Calculated properties

At the DFT-PBEsol level, ordered Zn0.5Cd0.5Te [Pm] shows a mean atomic volume of 31.0 Å3/atom. At the r2SCAN+D3(BJ) level, MgZn2O3 [P3m1] shows a mean atomic volume of 11.7 Å3/atom. According to PET-OMat-S (machine-learned potential), La2Pt3AuSn3Si [P1] has a mean atomic volume of 22.8 Å3/atom. According to PET-OMAD-S (machine-learned potential), ordered In0.25Ga0.25Al0.5As0.25Sb0.75 [Pm] has a mean atomic volume of 28.5 Å3/atom. According to DFT (LDA), Y3In3Al2N8 [Cm] has a mean atomic volume of 11.9 Å3/atom. At the DFT-PBEsol level, Ba [Im-3m] shows a mean atomic volume of 58.1 Å3/atom. Experimentally, it has a volume of 62.50 Å³/atom (5 K, diffraction). At the SevenNet-l3i5 (machine-learned potential) level, Ba2SrPbSn4O12 [I4/mmm] shows a mean atomic volume of 14.3 Å3/atom. According to DFT-PBEsol, ordered In0.75Ga0.25Te [I422] has a mean atomic volume of 29.4 Å3/atom. At the DFT-r2SCAN level, zinc-blende germanium carbide [F-43m] shows a mean atomic volume of 11.9 Å3/atom. At the DFT-PBE level, 4H diamond (C) [P63/mmc] shows a mean atomic volume of 5.7 Å3/atom. Experiment gives C (Fd-3m) a volume of 5.67 Å³/atom (293 K, diffraction). According to GFN1-xTB (tight binding), ordered Ga0.5Al0.5P0.75As0.25 [Amm2] has a mean atomic volume of 22.0 Å3/atom. At the DFT-r2SCAN level, ordered Al0.25In0.25Ga0.5Sb0.25As0.75 [Pm] shows a mean atomic volume of 25.6 Å3/atom.